First-principles data

| Compound | Space group | Case | Theory | Result | measured |
|---|---|---|---|---|---|
| Cs₂LiGaAs₂ | Ibam | - | HSE06+D3 | net spin moment 0.00 μ_B/atom | - |
| ordered RhIn₀.₅Al₀.₅ | Fm3̄m | - | r2SCAN+rVV10 | shear modulus 62 GPa; modulus of elasticity 168 GPa | - |
| Zn4Be3H4Te5 | P-4 | - | G0W0 with spin-orbit coupling | computed VBM–CBM gap 3.20 eV | - |
| CoRhGe₂ | P2₁ | (101̄)-oriented surface | RPBE | RPBE adsorption energy of H 0.01 eV; RPBE adsorption energy of S -0.85 eV; RPBE adsorption energy difference E_ads(H) − E_ads(S) 0.87 eV | - |
| Cd3ZnO4 | Pmn21 | - | r2SCAN+rVV10 | shear modulus 44 GPa; modulus of elasticity 120 GPa | - |
| Ag2MoO4 | Fd-3m | - | DFT-HSE06 | computed direct band gap 3.59 eV; computed electronic band gap E_g with SOC included 3.51 eV | optical gap = 3.38 eV (the highest of five samples, the lowest being 3.30 eV, at an unstated temperature, by diffuse reflectance, on a powder) |
| Li₅Ag₃Sn₄O₁₂ | C2/m | (001)-oriented surface | r2SCAN+rVV10 | surface energy σ 0.86 J/m^2 | - |
| BaLaAlTiO₆ | F4̄3m | (211)-oriented surface | DFT-r2SCAN | surface energy σ 1.24 J/m^2 | - |
| Pd₄Zn₃Si | P4/mmm | (112)-oriented surface | DFT-r2SCAN | energy of carbon adsorption with the regularized-restored SCAN (r²SCAN) functional 3.31 eV | - |
| K2BaAu4 | R-3m | - | r2SCAN+rVV10 | bulk modulus 14 GPa | - |
| Ba₃₂Y₁₅AgO₄₈F₁₆ | Cm | - | DFT-r2SCAN | net spin moment 0.00 μ_B/atom | - |
| Sr₄W₃S₇ | Fm3̄m | - | DFT-r2SCAN | bulk modulus 58 GPa | - |
| PbGe₄O₁₀ | Pnnm | - | DFT-HSE06 | computed direct band gap 2.40 eV; computed electronic band gap E_g with SOC included 2.42 eV | - |
| CsYH4 | P4/mbm | - | DFT-r2SCAN | net spin moment 0.00 μ_B/atom | - |
| ordered W₀.₇₅Mo₀.₂₅S₂ | P6̄m2 | Hᵢ defect | r2SCAN+rVV10, against HSE06's band edges | donor CTL below the CB minimum 0.51 eV; acceptor ionization energy ΔE_A from the valence band edge 1.03 eV; min(E_T − E_V, E_C − E_T) for the deepest defect level 0.51 eV; formation energy of H_i⁺ at the VBM 1.47 eV | - |
| Ru₂IrPt₂Au₂ | I4/mmm | - | DFT-r2SCAN | bulk modulus 245 GPa | - |